Calculated properties

Calculations on MgZn₂Te₃ (P3m1) with HSE06@PBE yield a computed direct band gap of 2.272 eV.
With GFN1-xTB (tight binding), we obtain for SnSi₆Ge₇ (R3m) a mean atomic volume of 24 Å³ per atom.
Calculations on Hf₂SSe₃ (P3m1) with B3LYP yield a computed band gap of 1.6 eV. As measured, Hf2SSe3 (alloy, P-3m1) has a band gap of 1.35 eV (300 K, optical absorption edge).
With PET-MAD-S 1.6 (machine-learned potential), we obtain for HfWO₄ (Pc) a mean atomic volume of 11 Å³ per atom.
With PET-OMAD-S (machine-learned potential), we obtain for Cd2SSe (P4/mmm) an E_form of -0.5 eV atom⁻¹.
Calculations on HfZrTa2S8 (P2/m) (-3% uniaxial strain along [010], other dimensions held) with PBE+D3(BJ) yield a mean nearest-neighbour (NN) spacing of 2.473 angstrom, a shortest S–X distance (X in the first shell) of 2.462 angstrom and a d_max from S to its first coordination shell of 2.548 angstrom.
With PBEsol, we obtain for TaNbRu₂ (P4/mmm) (under biaxial strain of +1.6% in the (001) plane) (remark: doubtful) an E(ε) − E(0) of 7.416 meV atom⁻¹.
With PBE, we obtain for CoAgCuPd (P3m1) (under biaxial strain of +2.4% in the (0001) plane) an electronic DOS in a window of about ±0.4 eV centered on the Fermi energy of 0.812 states/eV per atom, a DOS spin polarization near EF of -59.75 % and a largest atomic spin magnetic moment of 1.864 μB.
Calculations on CoPd₃Ge₂Si₂ (Pm) with LDA yield a computed band gap of 0.0 eV.
With HSE06, we obtain for BaPbZr₂O₆ (Pmm2) a computed band gap of 4.8 eV.
Calculations on Pb₂RuNbO₆ (P4/mmm) (at 1.5 GPa) with PBEsol yield an electronic DOS in a window of about ±0.2 eV centered on the Fermi energy of 0.338 states/eV per atom, a DOS spin polarization near EF of -2.79 % and a largest atomic spin magnetic moment of 0.236 μB.
With SevenNet-0 (machine-learned potential), we obtain for Na₂AgSbO₄ (P6̄m2) an E_form of -1.1 eV atom⁻¹.